First-principles data

Formula & Space group & System & Theory & Remark & Result & measured \\
\hline
delafossite PdCoO2 & R-3m & at 10 GPa & HISS & - & calculated band gap 0.00 eV & PdCoO2 (delafossite, R-3m) at ambient pressure: band gap = 0 eV (metallic, no gap) \\
Ba2Mg2P2O & I4/mmm & - & HSE06 hybrid DFT & - & calculated min. direct gap 1.127 eV; direction-averaged hole mass mh (harmonic mean) 0.622 m_0; GH 34.74 GPa; isotropic Young's modulus in the Voigt–Reuss–Hill (VRH) scheme 83.00 GPa; elastic tensor component C11 109.9 GPa; elastic tensor component C12 45.26 GPa & - \\
Cr6PdPtN2 & Fm-3m & +2.25% shear strain between [001] and [110] & DFT (PBEsol) & doubtful: the cells may be in different spin or electronic states, so their differences needn't come from the stated change; without LO-TO splitting & ω_max(Γ) 711 cm^-1 & - \\
Sc3GaN4 & I4/mmm & at 5 GPa & PET-OMat-S+D3(BJ) (machine-learned potential) & - & volume 10.7 A^3/atom & - \\
Ba2GeAl & R3m & - & r2SCAN meta-GGA & - & density of states within about 0.2 eV of the Fermi energy 0.734 states/eV per atom; mean carrier speed at the Fermi energy 3.250 10⁵ m/s; isotropically averaged Drude plasma energy 2.585 eV; unscreened plasma energy in the basal plane 2.824 eV; ħω_p,c 2.022 eV; direction-averaged ρλ 27.72 10⁻¹⁶ Ω m² & - \\
SrCaNI & R-3m & - & DFT (PBEsol) & doubtful & direction-averaged hole mass mh (harmonic mean) 2.400 m_0 & - \\
Hg2Zn4TeSSe4 & C2 & - & PET-OMat-S+D3(BJ) (machine-learned potential) & - & formation energy -0.46 eV atom⁻¹ & - \\
Sc2HfN & Immm & -2.4% biaxial strain in the (001) plane & r2SCAN meta-GGA & without LO-TO splitting & ω_max(Γ) 561 cm^-1 & - \\
Mg2Zn2SeTe3 & P-4m2 & - & DFT-LDA & - & formation energy -0.65 eV atom⁻¹ & - \\
NaGaAsH & P3m1 & - & PET-OMAD-S (machine-learned potential) & - & elastic tensor component C44 19.08 GPa; Hill-averaged Poisson ratio 0.205; isotropic aggregate VP 4.191 km/s; vt (polycrystal) 2.553 km/s; elastic Debye temperature θD 317.7 K & - \\
Al3PAs2 & P3m1 & +2.4% biaxial strain in the (0001) plane, other dimensions held & GFN1-xTB (tight binding) & - & energy relative to the unstrained structure 11.82 meV per atom; avg. in-plane stress (+ = tension) 3.423 GPa & - \\
La2RhZnC & P4/mmm & - & PET-MAD-S 1.6 (machine-learned potential) & - & GH 32.91 GPa; isotropic Young's modulus in the Voigt–Reuss–Hill (VRH) scheme 88.05 GPa; elastic tensor component C11 158.4 GPa; elastic tensor component C12 38.34 GPa; elastic tensor component C13 41.75 GPa; elastic tensor component C33 278.6 GPa & - \\
MgPt2Zn3 & P6/mmm & - & HISS & without LO-TO splitting & ω_max(Γ) 289 cm^-1 & - \\
RbBC & P6_3/mmc & - & WC & - & volume 12.5 A^3/atom & - \\
BaVNiAs2 & I-4m2 & - & DFT (PBEsol) & without LO-TO splitting & ω_max(Γ) 320 cm^-1 & - \\
LiInS2 (lithium indium disulfide) & P3m1 & - & SOGGA & - & bulk modulus B0 53 GPa & - \\
Na2LiTl2Br5 & C2/m & - & HSE06 hybrid DFT & - & electron effective mass 0.66 m_0 & - \\
NaGaSTe & P-3m1 & - & rVV10 & - & wavenumber of the lowest-lying optical phonon at the Brillouin zone centre (negative if imaginary) -28.22 cm^-1 & - \\
VWTaO6 & P42nm & - & r2SCAN meta-GGA & not the ground state; doubtful & max. atomic spin moment ms 1.972 μB & - \\
Pb3ZnSeTe3 & Amm2 & - & r2SCAN+SOC & - & volume 33.3 A^3/atom & - \\
Ti2MoPd3Ge3 & Amm2 & - & DFT (PBEsol) & doubtful & intrinsic resistivity at 300 K 269.6 μΩ-cm & - \\
YBS3 & C2/m & +0.75% biaxial strain in the (001) plane & r2SCAN meta-GGA & - & wavenumber of the lowest-lying optical phonon at the Brillouin zone centre (negative if imaginary) 103.8 cm^-1 & - \\
Sc2Mg & Cmcm & - & DFT (PBEsol) & without LO-TO splitting & ω_max(Γ) 265 cm^-1 & - \\
GaIn3As4 & P-3m1 & - & r2SCAN meta-GGA & - & wavenumber of the lowest-lying optical phonon at the Brillouin zone centre (negative if imaginary) 37.38 cm^-1 & - \\
Sn4S5Se3 & Pm & - & DFT-LDA & - & direction-averaged hole mass mh (harmonic mean) 0.599 m_0 & - \\
Gd3YO & Pm-3m & at 0.5 GPa & HSE12s & - & calculated band gap 0.00 eV & - \\
In4BNP4 & R3m & on the lattice of Ga4BNP4 & HISS & doubtful & calculated min. direct gap 0.537 eV & - \\
CuZn2WAs4 & I-42m & - & MACE-MPA-0 (machine-learned potential) & - & bulk modulus B0 66 GPa & - \\
ZrIn2Al & I-4m2 & - & DFT-LDA & - & density of states within about 0.2 eV of the Fermi energy 0.351 states/eV per atom; mean carrier speed at the Fermi energy 6.141 10⁵ m/s & - \\
TaWSe3S & Pm & - & rVV10 & without LO-TO splitting & ω_max(Γ) 343 cm^-1 & - \\
RbBiSTe & R3m & - & DFT (PBEsol) & - & GH 18.05 GPa; isotropic Young's modulus in the Voigt–Reuss–Hill (VRH) scheme 45.81 GPa; elastic tensor component C11 60.34 GPa; elastic tensor component C12 18.50 GPa; elastic tensor component C13 21.73 GPa & - \\
SnSSe & I2_12_12_1 & - & PBEsol+D3 & - & calculated band gap 1.61 eV & SnSSe (alloy, P-3m1): band gap = 1.59 eV (nanostructure, diffuse reflectance) \\